Computed values

According to DFT-PBEsol, As4Ba4InTl3 [Cm, No. 8] (remark: without LO-TO splitting) has a top zone-centre optical mode of 154 1/cm. At the PET-OMat-S (machine-learned potential) level, Ir2NiPt [I-4m2, No. 119] (remark: without LO-TO splitting) shows a top zone-centre optical mode of 219 1/cm. At the DFT-PBEsol level, Al2WZn [I-4m2, No. 119] (-2% biaxial strain in the (001) plane) (remark: without LO-TO splitting) shows a top zone-centre optical mode of 394 1/cm. At the DFT-PBEsol level, AgCuIr2 [P4/mmm, No. 123] (remark: without LO-TO splitting) shows a top zone-centre optical mode of 245 1/cm. According to HSE03, CaIrMnSi2 [I-4m2] (remark: without LO-TO splitting) has a top zone-centre optical mode of 372 1/cm. According to DFT-HSE06, WAl5 [R32] (+1.2% uniaxial strain along [1-100]) (remark: without LO-TO splitting) has a top zone-centre optical mode of 410 1/cm. At the DFT-r2SCAN level, 8H-carborundum (-0.5% biaxial strain in the (0001) plane) (remark: without LO-TO splitting) shows a top zone-centre optical mode of 969 1/cm. Experiment gives unstrained SiC (3C (zinc blende), F-43m) a highest zone-centre phonon of 797.5 cm⁻¹ (292 K, FTIR reflectance). At the HSE06+D3(BJ) level, Y4Sb2S3 [P-3m1] (remark: without LO-TO splitting) shows a top zone-centre optical mode of 277 1/cm.